DFT results

According to rev-vdW-DF2, In2ZrCl6 in P-31m (at 4.5 GPa) has a calculated electronic band gap of 1.4 eV. At the PBEsol+DMFT level, AlNiPtRu in F4̄3m shows a calculated electronic band gap of 0.0 eV. At the HSE06 level, MnS₂Zn in P3m1 (alternating spin-up and spin-down (101̄1) planes) shows a calculated electronic band gap of 3.2 eV. At the r2SCAN0 level, corundum-type Mg₄O₉Ta₂ (+2% biaxial strain parallel to (112̄0)) shows a calculated electronic band gap of 7.0 eV. According to GW (G₀W₀@r2SCAN), Cu3PSe4 in Pmn21 (+1% uniaxial strain along [100]) (remark: doubtful: the result may owe much to the strain of another method's geometry) has a calculated electronic band gap of 0.6 eV. Experimentally, unstrained Cu3PSe4 (Pmn21) has a band gap of 1.35 eV (optical band gap). According to HSE06, Ag9Al5In in R3 has a calculated electronic band gap of 0.0 eV. According to HSE06, LaPbPd₆ in P4/mmm has a calculated electronic band gap of 0.0 eV. According to GAM, Al₂In₂N₅Sc in R3m (R3m-type order, 10% pairs of dissimilar atoms) has a calculated electronic band gap of 0.6 eV.